Calculated properties

Crystal	Space group	Case	Functional	Remark	Result	experiment
ordered YSc2.5Ga0.5N4	C222	Va_Sc^0 center (site 1 of 4), 32-atom supercell	r2SCAN meta-GGA	-	mean outward shift of the defect site's first shell of neighbours 0.232 Å; largest shift of a host atom 0.267 Å	-
Cs2LaBiSe4	P2/m	-	DFT (PBEsol)	-	volume 34.0 Å³/atom	-
Ag9Cu	Pmmm	(1 1 0) surface, film 9.3 angstroms in thickness	DFT (PBEsol)	-	surface energy 1.07 J/m2	-
MgYAl	P63/mmc	(10-10) surface, film 17.4 angstroms in thickness	DFT (PBEsol)	-	surface energy 1.53 J/m2	-
ZnC	P63/mmc	Ni_Zn center, 25% Ni-doped	PBEsol+DMFT	-	largest lasting moment of a d shell in the paramagnet 0.202 μB; largest instantaneous moment of a d shell 0.964 μB	-
Hf4SnAsN2	P-6m2	neutral Hf-on-Sn antisite, 32-atom cell	r2SCAN meta-GGA	doubtful	density of states within about 0.4 eV of the Fermi level 0.352 states/eV per atom	-
Pt4PdZn5	P4/mmm	-	DFT (PBEsol)	-	energy of formation -0.57 eV/atom	-
Cr2InTe4	I41/amd	-	DFT (PBEsol)	-	lattice constant a 8.225 Å; lattice constant c 11.62 Å	-
U2SO3Cl4	R3m	-	MS2	doubtful	mean electron mass 6.59 m_e	-
InAlPSb	P3m1	-	DFT (PBEsol)	-	volume 27.2 Å³/atom	-
cadmium gallate	P-42m	Va_O^0 center, 28-atom supercell	vdW-DF-cx	-	computed widest gap near the Fermi level 1.911 eV; computed gap between filled and empty levels 1.911 eV	undoped CdGa2O4 (Fd-3m): band gap 3.5 eV (powder, diffuse reflectance)
rutile vanadium dioxide	P42/mnm	Sn_V center, 1/8 substitution	r²SCAN+rVV10	-	density of states within about 0.4 eV of the Fermi level 0.374 states/eV per atom; spin polarisation near the Fermi level 99.75 %; net spin moment of the cell 7 μB; largest spin moment on one atom 1.178 μB	-
CaNb2Ru3	P4/mmm	Ir_Ru center (14-fold site), 1/12 substitution	r2SCAN meta-GGA	-	lattice constant a 3.192 Å; lattice constant c 10.20 Å; mean distance from the doped site to its 14 nearest neighbours 2.938 Å; change in volume per atom 0.530 %	-
InAuCuBi	P3m1	(11-20) surface, film 6.5 angstroms in thickness	PET-MAD-S 1.6 (machine-learned potential)	-	surface energy 0.70 J/m2	-
LaRhPdP2	P4/nmm	(1 0 0) surface, film 8.4 angstroms in thickness	TM	-	work function 4.01 eV	-
ordered HfGe0.5Si0.5O4	C2	La_Hf center (site 1 of 2), 1/4 substitution	DFT (PBEsol)	doubtful: it relaxed to a cell whose proportions differ from the given one's by over 8%	computed widest gap near the Fermi level 4.133 eV; computed gap between filled and empty levels 0.000 eV	-